Computed values

vacancy-ordered double perovskite rubidium hexachloropalladate was studied in r2SCAN+rVV10, where its heat of formation equals -1.49 eV atom⁻¹.

TiMnRh$_{2}$ (Fm$\bar{3}$m) was studied in GGA-PBE, where its heat of formation equals -0.55 eV atom⁻¹.

Within r2SCAN+U, BeW$_{2}$F$_{8}$ (C2) is found to have a net magnetization of 0.00 μB per atom.

Within r2SCAN+rVV10, rubidium silver iridium chloride (Rb2AgIrCl6) (No. 225) is found to have a volume per atom of 25.0 Å3/atom.

CaBe$_{4}$O$_{5}$ (Cmc2$_{1}$) was studied in r²SCAN, where its volume per atom equals 8.5 Å3/atom.

Within GGA-PBE, Mg$_{2}$Ta$_{2}$Ru$_{3}$Pt (P4$_{2}$/mcm) is found to have a computed bandgap energy of 0.00 eV.

zinc-blende CdTe (F-43m) was studied in HSEsol, where its heat of formation equals -0.54 eV atom⁻¹. Experiment gives it a formation enthalpy of -100 kJ/mol (β).

γ-Na2BeF4 (Pnma) was studied in r2SCAN+rVV10, where its volume per atom equals 12.0 Å3/atom. Measurements on it find a volume of 12.49 Å³/atom (diffraction).

Ca2MgSi2O7 (C2/c) was studied in HSE, where its heat of formation equals -3.02 eV atom⁻¹. Measurements on Ca2MgSi2O7 (akermanite, P-421m) find a formation enthalpy of -3877.2 kJ/mol (298 K).

Within r²SCAN, LuScFe$_{3}$Co (R3m) is found to have a maximum local moment m$_{max}$ of 2.62 μB, a magnetisation μ$_{0M}$ of 0.89 T, a magnitude of the spin polarisation P at the Fermi energy of 6 % and an energy of the lowest non-ferromagnetic order relative to the ferromagnetic state of 183 meV per magnetic atom.

Within optB86b-vdW, Bi$_{4}$SnTe$_{7}$ (P$\bar{3}$m1) is found to have a volume per atom of 34.2 Å3/atom.

Within r²SCAN, D022 tantalum trialuminide is found to have a rigidity modulus of 115 GPa and a Young's modulus of elasticity of 272 GPa.